DFT results

## ordered ScSe<sub>0.25</sub>S<sub>0.75</sub> [#65]
DFT (r2SCAN) results
formation energy: -2.04 eV/atom

## Ni<sub>12</sub>P<sub>7</sub>Sc<sub>2</sub> [#174]
DFT-PBEsol results
net magnetic moment μ: 0.00 Bohr magnetons per atom

## BiScZr [#139]
DFT-PBEsol results
K<sub>0</sub>: 82 GPa

## AgCa<sub>2</sub>Pt<sub>2</sub> [#71], (101) face
DFT (r2SCAN) results
work function φ: 3.07 eV

## InTe<sub>3</sub>Y [#160]
r2SCAN+rVV10 results
calculated band-gap energy: 0.39 eV

## InO<sub>6</sub>Y<sub>3</sub> [#148]
DFT (r2SCAN) results
formation energy: -3.36 eV/atom

## Ga<sub>2</sub>Ir [#225]
r2SCAN+rVV10 results
net magnetic moment μ: 0.00 Bohr magnetons per atom

## calcite-type chromium orthoborate
r2SCAN+U results
V/N: 8.7 Å^3/atom
experimental value: volume 8.59 Å³/atom (diffraction)

## AlFe<sub>3</sub>Si<sub>2</sub> [#191]
DFT (r2SCAN) results
largest atomic magnetic moment: 1.96 μB
spontaneous magnetization: 0.00 T
magnitude of the spin polarisation of the Fermi-level density of states: 0.00 %
FM stabilisation energy against the most favourable competing order: -38 meV per magnetic atom

## Ca₂PrRh [Pnma]
DFT (r2SCAN) results
shear modulus G: 18 GPa
E-modulus: 46 GPa

## HfPd<sub>6</sub>Ta [#123]
DFT-PBEsol results
formation energy: -0.68 eV/atom

## rock-salt InAs [Fm-3m]
r2SCAN with the coupling to phonons results
electronic heat capacity coefficient calculated with r2SCAN, after any correction for spin-orbit interaction: 5.62 mJ/(mol K²)